crystal	symmetry	functional	B0 [GPa]	experiment
Pt₃K₂S₄	Fmmm, orthorhombic	r²SCAN	30	-
monoclinic HfO₂	P2₁/c, monoclinic	r²SCAN+rVV10	193	bulk modulus = 195 GPa (X-ray diffraction under pressure)
KAsF₆	R3̄m, rhombohedral	r²SCAN	22	-
Ni₄Hf₃Si₄	Immm, orthorhombic	r²SCAN	189	-